DFT results

crystal	symmetry	system	method	remark	result	lab value
tetragonal Nb₅IrRh₄	P4/mmm	(101) surface, 11.2 Å thick film	PBEsol	-	work function Φ 4.2 eV	-
tetragonal Nb₄NiAs	P4/mcc	(101) surface, 7.8 Å thick film	HSE06	-	near-Fermi-level density of states (DOS, window half-width ≈ 0.2 eV) 0.644 states/eV per atom	-
hexagonal HfIrGe	P6₃mc	(112̄0) surface, 10.6 Å thick film	r2SCAN	-	average nearest-neighbor distance 2.554 Å; z_max − z_min of the slab's atomic positions 8.969 Å; minimum interatomic distance 2.475 Å	-
orthorhombic YSc₂N₃	Pmmn	Al_Sc defect (site 1 of 2), 1 in every 8 substituted	OFR2	doubtful: it includes the strain energy of another functional's geometry	energy of substitution 2.6 eV	-
La5NS4	I4/mmm	(100) surface, 8.1 Å film	r2SCAN+SOC	-	work function Φ 2.6 eV	-
orthorhombic Mg₃Al₁₃	Amm2	Al_Mg⁰ defect (next to 11 Al and 1 Mg), calculated in a cell of 32 atoms	r2SCAN	doubtful: the k-mesh, or the interpolation on it, may be too coarse	near-Fermi-level density of states (DOS, window half-width ≈ 0.4 eV) 0.320 states/eV per atom	-
trigonal BaSbAs	P3m1	(112̄0) surface, 9.6 Å thick film	r2SCAN	-	average nearest-neighbor distance 2.891 Å; z_max − z_min of the slab's atomic positions 8.169 Å; minimum interatomic distance 2.567 Å	-
cubic MgTiAuAg	F4̄3m	(110) surface, 11.4 Å thick film	GAM	doubtful: it includes the strain energy of another functional's geometry	surface energy per unit area 1.3 J/m2	-
CaPd3Au2	P6/mmm	Cd substituting for Ca, 1 in 6	PET-OMAD-S (machine-learned potential)	-	energy of substitution 2.4 eV	-
tetragonal V₂Co₂Au	P4/mbm	(100) surface, 10.2 Å thick film	r2SCAN	-	work function Φ 4.2 eV	-
cubic Ca₃SiO	Pm3̄m	Sb_Si defect, 1 in every 7 substituted	HSE06	-	calculated largest energy gap near the Fermi level 0.507 eV; calculated ε(lowest unoccupied) − ε(highest occupied) 0.000 eV	undoped Ca3SiO (Pnma): band gap 0.87 eV (powder, diffuse reflectance)
trigonal Ti₃Fe₈Al	P3m1	-	optPBE-vdW	doubtful	near-Fermi-level density of states (DOS, window half-width ≈ 0.4 eV) 1.018 states/eV per atom; spin polarization around the Fermi energy -2.94 %; highest spin magnetic moment among all atomic sites 1.745 μ_B	-
tetragonal WRu₃	I4/mmm	-	MACE-MPA-0 (machine-learned potential)	-	Hill shear modulus 154.1 GPa; Hill Young's modulus E_H 397.9 GPa; C11 465.3 GPa; C12 240.2 GPa; C13 245.9 GPa; C33 468.7 GPa	-
tetragonal YbNi₄P₂	P4₂/mnm	-	r2SCAN+rVV10	doubtful: it includes the strain energy of another functional's geometry	E_form -0.8 eV/atom	-
monoclinic Y₆GaTe₅	C2/m	(010) surface, 6.4 Å thick film	HSE06	-	work function Φ 3.0 eV	-
GeSSe	-	atomically thin sheet	r2SCAN+D3(BJ)	doubtful	VBM depth below vacuum 4.8 eV	-
AlAsSiS	-	In_Al defect in a sheet, 1 in every 12 substituted	PBEsol+D3(BJ)	doubtful: it includes the strain energy of another functional's geometry	energy of substitution 0.7 eV	-
Co2Cu2Al	I4/mmm	(001) surface, 7.1 Å film	HSE06	-	calculated electronic band gap 0.0 eV	-
hexagonal YNiP	P6₃/mmc	Fe_Ni defect, 1 in every 12 substituted	PBEsol	-	near-Fermi-level density of states (DOS, window half-width ≈ 0.4 eV) 0.547 states/eV per atom; spin polarization around the Fermi energy -8.42 %; cell spin magnetic moment 0.811 μ_B; highest spin magnetic moment among all atomic sites 1.009 μ_B	-
orthorhombic MoPd₅	Cmmm	(010) surface, 17.4 Å thick film	r2SCAN	-	work function Φ 4.5 eV	-
monoclinic InAl₃B₄As₈	Cm	V_As⁰ defect (site 1 of 8), calculated in a cell of 48 atoms	HSE12	-	near-Fermi-level density of states (DOS, window half-width ≈ 0.4 eV) 0.047 states/eV per atom	-
InSnSe3	P-1	neutral Se-on-In antisite, 30-atom cell	HSE06	-	near-Fermi-level density of states (DOS, window half-width ≈ 0.4 eV) 0.170 states/eV per atom	-
cubic Mo (molybdenum)	Pm3̄n	-	PBEsol	-	near-Fermi-level density of states (DOS, window half-width ≈ 0.2 eV) 0.570 states/eV per atom	-
orthorhombic CuBSe₂	Pna2₁	(010) surface, 11.0 Å thick film	HSE06	-	average nearest-neighbor distance 2.105 Å; z_max − z_min of the slab's atomic positions 10.23 Å; minimum interatomic distance 1.912 Å	-
monoclinic Mg₂La₃In₄	C2/m	(110) surface, 9.0 Å thick film	v2-sregTM	-	work function Φ 3.3 eV	-
MgLaSn	P-62m	Zr substituting for La, 1 in 9	LDA	doubtful: it includes the strain energy of another functional's geometry	energy of substitution 1.3 eV	-
monoclinic GaAlP₂	P2₁/m	(001) surface, 12.9 Å thick film	GAM	-	VBM depth below vacuum 5.0 eV	-
monoclinic Ba₂CaAl₂P₄	C2/m	-	r2SCAN	-	E_form -1.2 eV/atom	-
tetragonal RuNbO₄	I4₁md	(110) surface, 4.8 Å thick film	HISS	-	electron affinity (EA) 5.4 eV	-
tetragonal Zr₄FeGa	P4/mcc	(110) surface, 4.6 Å thick film	HSE06	-	near-Fermi-level density of states (DOS, window half-width ≈ 0.2 eV) 0.870 states/eV per atom	-
hexagonal La₃FeGa₃Ge₂	P6̄2m	(101̄0) surface, 6.2 Å thick film	r2SCAN	-	calculated electronic band gap 0.0 eV	-
VZnGa2	-	(100) film, about 9 Å thick	PBEsol	-	total magnetic moment per atom 0.1 μ_B/atom	-